- Ba2Si3Ge (Imm2), -1.5% uniaxial strain along [010]: PBEsol D(E) averaged from about 0.2 eV below to about 0.2 eV above E_F 0.315 states/eV per atom, ΔE vs. the undeformed cell 1.058 meV/atom, axial stress under uniaxial loading (tensile positive) -0.825 GPa
- Co2Ni2SiGe (P-6m2): PBEsol formation energy per atom -0.37 eV per atom
- MoWO6, 2D sheet: HSE06 (remark: doubtful) E_vac − E_CBM 6.76 eV
- Na6SbBi (P-6m2), +1% uniaxial strain along [0001]: PET-MAD-S 1.6 (machine-learned potential) wavenumber of the lowest-lying optical phonon at the Brillouin zone centre (negative if imaginary) 37.31 cm⁻¹
- NiSi (Pmmn), +0.5% uniaxial strain along [010]: PBE D(E) averaged from about 0.2 eV below to about 0.2 eV above E_F 0.277 states/eV per atom, mean Fermi velocity ⟨v_F⟩ 5.796 10⁵ m/s
- AlGaO3 (R3c), -3% uniaxial strain along [0001]: revPBE+D3 ΔE vs. the undeformed cell 9.005 meV/atom, axial stress under uniaxial loading (tensile positive) -10.37 GPa
- Al2SeS (P-6m2), +1.6% biaxial strain in the (0001) plane: PET-OMat-S+D3(BJ) (machine-learned potential) wavenumber of the lowest-lying optical phonon at the Brillouin zone centre (negative if imaginary) 10.52 cm⁻¹
- alpha-Zr (P63/mmc), -1% uniaxial strain along [11-20]: PBE cell volume per atom 23.3 A^3/atom; vs measured: unstrained Zr (P63/mmc): volume 23.28 Å³/atom (diffraction)
- 2H-WSe2, -2% biaxial strain in the (0001) plane: GFN1-xTB (tight binding) theoretical band-gap energy 1.30 eV; vs measured: unstrained WSe2 (layer-type, P63/mmc): band gap 1.2 eV
- Pb2AsTaO6 (Amm2), on the lattice of Pb2SbTaO6: PBEsol avg. NN distance r_NN 1.948 angstrom, As-site bond length averaged over the 6 nearest neighbours 2.198 angstrom
- Y2ScAlO6 (P-6m2), at 6 GPa: MS2 theoretical band-gap energy 3.60 eV
- Mo2Ti2CN3 (Imm2), +2.25% shear strain between [001] and [100]: r2SCAN D(E) averaged from about 0.2 eV below to about 0.2 eV above E_F 0.347 states/eV per atom, ΔE vs. the undeformed cell 2.770 meV/atom, stress in shear 3.961 GPa
- MgGeN2 (R3m): PBEsol elastic stiffness coefficient c33 304.7 GPa, elastic stiffness coefficient c44 52.26 GPa, VRH Poisson's ratio 0.285, longitudinal sound speed in the polycrystalline material 7.330 km/s, v_t (polycrystal) 4.021 km/s, Θ_D (elastic) 583.5 K
- GeSb2Te4, 2D sheet: r2SCAN ionization energy 5.03 eV
- Ta2O5 (I4/mmm): r2SCAN theoretical band-gap energy 2.15 eV; vs measured: Ta2O5 (phase not stated): band gap 4.0 eV (approximate)
- SnZnPAs (I2_12_12_1): HSE06@PBE theoretical smallest direct gap 0.827 eV